Simulation summary

Calculations on beta-V2O5 (P21/m) with HSE06+D3(BJ) yield a calculated band gap of 2.90 eV. Experimentally, V2O5 (orthorhombic layered (Pmmn)) has an optical gap of 2.3 eV (single crystal, 300 K, transmission EELS).
With r2SCAN meta-GGA, we obtain for Al2WO6 (P-31m) (biaxially strained by -2.4% in the (0001) plane) a frequency of the lowest Γ-point optical mode (negative values denote imaginary frequencies) of 276.5 1/cm, a mean clamped-ion dielectric constant of 4.822, a static refractive index n(0) averaged over directions of 2.196 and a birefringence (ne − no) of 0.195.